Computed values

According to ωB97M-V//ωB97X-D3(BJ), the gas-phase ion-pair dissociation e⁻ + OsOCl4 → OsOCl3⁺ + Cl⁻ + e⁻ (remark: not checked against measurements) has a thermochemical threshold energy at 0 K of 8.08 eV.

At the B3LYP-D4/C-PCM level, the second intermediate in the aqueous oxidation of the Si-Si bond of SiF3-SiH3 (a cluster model of silicon) by H2O2 (3 further explicit waters, etchant at 1 mol/L, multistep oxidation; at this point: adduct) shows a Si-Si distance (bond to the leaving group) of 2.360 Å, a Si-O distance (new bond) of 1.801 Å and an angle between the new bond and the bond to the leaving group of 87 degrees.

According to r2SCAN+rVV10, magnesium and hafnium co-doped GaN, hexagonal BN-like polymorph with planarity enforced, 12.5% and 12.5% of cation sites respectively (zero stress, one Ga36Mg6Hf6N48 special quasirandom structure (SQS)) has a volume per cation site of 23.01 Å³ and a c/a ratio of 1.361.

According to DFT-PBEsol, Y,Nb-codoped polar orthorhombic ZrO2 (Pca2₁) with 6.25% Y and 6.25% Nb on the cation sites ((001) epitaxial film, biaxial strain of -2%, alloy modelled by one Zr28Y2Nb2O64 SQS, spatially uniform switching via a tetragonal structure) (remark: not checked against measurements) has a switching barrier of 33.7 meV per formula unit, an energy of the reversed state relative to the start, with the dopants left in place of -3.4 meV per formula unit and a spontaneous polarization (half the charge switched along c) of 60.3 μC/cm².

According to r2SCAN+rVV10, BuNH2 adsorbed on Ru(0001), with a full layer of H in fcc hollows (coverage 0.99 per nm², intact) (remark: not checked against measurements) has an adsorption energy (negative if bound) of -0.77 eV.

At the DLPNO-CCSD(T)/CBS//B3LYP-D4 plus ωB97M-V/SMD solvation level, H2F3⁻-induced Si–H bond rupture in SiH(SiH3)2-H (a molecular model of silicon) in aqueous media (explicit solvation by 3 further H2O, 1 mol dm⁻³ etchant, by an associative mechanism) (remark: this method missed its lab check) shows a Gibbs energy barrier at 25 °C (largest rise from the reactants or any minimum reached first) of 95.0 kJ/mol and a log10 of the Eyring rate per bond in s⁻¹ (25 °C, 1 mol/L of etchant) of -3.8.

At the ωB97M-V/SMD//B3LYP-D4 level, aqueous-phase scission of the silicon–oxygen bond in Si(OH)3-OSiH3 (a molecular model for SiO2) by the OH⁻ ion (no further explicit waters, etchant at 1 mol/L, associative path) (remark: this method missed its lab check; with so few waters the separated reactants lie too high, so the etchant seems too reactive) shows an electronic energy of the reactant complex relative to the separated reactants of -91.1 kJ/mol, an electronic energy of the first transition state relative to the separated reactants (Si-O forms) of -43.1 kJ/mol, an electronic energy of the intermediate relative to the separated reactants (adduct) of -96.9 kJ/mol, an electronic energy of the second transition state relative to the separated reactants (Si-O breaks) of -68.1 kJ/mol and an electronic energy of the product complex relative to the separated reactants of -87.0 kJ/mol.

At the HSE06 ΔSCF on r2SCAN+rVV10 geometries level, a C atom (in a molecule with no bond to the surface; bonded to 3 H and N; one of 2 alike) of intact adsorbed SiMe3(NMe2) on amorphous InGaZnO4 with 6.9 OH groups/nm² (adsorbed at an areal density of 0.86/nm²) (remark: its lab check passed, but had no case like this; one small patch, and a learned potential made the glass; the surface is metastable, as it has a lower form) shows a core-level C 1s binding energy (from the vacuum level of the adsorbate-free surface, calibrated to one measured line) of 290.59 eV.

According to ωB97M-V//ωB97X-D3(BJ), dissociative electron attachment to gas-phase SiClI2 yielding I⁻ and SiClI (remark: not checked against measurements) has a thermochemical threshold energy at 0 K of -1.63 eV.

According to DFT-PBEsol, Li2RhAl intermetallic in F-43m, no. 216 has a lattice constant a of 5.937 Å. In experiments on it, a = 6.011 Å (diffraction).

At the ωB97M-V/C-PCM//B3LYP-D4 level, the aqueous cleavage of the Ge-O bond of Ge(OH)3-OSiH3 (a cluster model of SiGe's oxide) by F⁻ (3 further explicit waters, etchant at 1 mol/L, associative path) (remark: this method missed its lab check; the change with temperature is unreliable) shows a log10 of the Eyring rate per bond in s⁻¹ (80 °C, 1 mol/L of etchant) of 4.7.

At the r2SCAN ΔSCF on HSE06 geometries level, an O atom (bonded to 2 Si at 1.63 Å with an angle of 135°; 1.6 Å into the amorphous SiO2 from the Si/SiO2 interface at the channel's upper face) in a stack of HfO2/SiO2 gate stack on Si(110) (remark: atoms' shifts narrowly missed their lab check; one small model of the interface) shows a core-level O 1s binding-energy shift (relative to the mean line inside the amorphous SiO2 on the channel's upper face) of -0.57 eV.

According to r2SCAN+rVV10, the ligand transfer F* + Hhfac → hfac* + HF, which hands hfac to a top Al atom (originally bonded to 3 O and 3 F) on α-Al2O3(0001) slab with a fluorinated surface holding 15.3 F per nm² (1.37 nm^2 surface supercell) (remark: not checked against measurements) has an adsorption energy before reaction (negative if bound) of -0.53 eV and a reaction energy (from the separated reactants to the separated products, in the surface's lowest form found) of 1.67 eV.

According to HISS, an O vacancy with added S near the interface of amorphous HfO2 on amorphous InGa3Zn2O8 (0.7 Å into the amorphous InGa3Zn2O8 from interface 1) (remark: one site in one model; a nearby site is lower; a lower state of another sort isn't counted; a lower structure may be missing; includes a wider rearrangement of the stack; not checked against measurements) has a passivation reaction energy (negative if exothermic) exchanging atoms with orthorhombic S8 (Fermi level at mid-gap of amorphous InGa3Zn2O8) of -2.08 eV and a passivation reaction energy (negative if exothermic) from H2S, releasing H2 (Fermi level at mid-gap of amorphous InGa3Zn2O8) of -1.58 eV.

At the ωB97M-V/SMD//B3LYP-D4 with 12 explicit outer waters level, the monocation [HfF(OH)2(H2O)4]⁺ in water solution (singlet complex with a pentagonal-bipyramidal structure) shows a total intrinsic atomic orbital charge on the outer waters of 0.38 e.

According to PBEsol on HSE06 geometries, C replacing O (C_O) in m-HfO2 (charge -1, spin 1/2, on the O site with 4 Hf at a mean 2.20 Å, about C1 symmetry, nucleus: Hf with 6 O at 2.08 to 2.24 Å and 1 C at 2.20 Å, 2.2 Å from the atom with the most spin) (remark: this charge is never the stable one) has a net spin on the atom (in its Voronoi cell) of 0.002 electrons.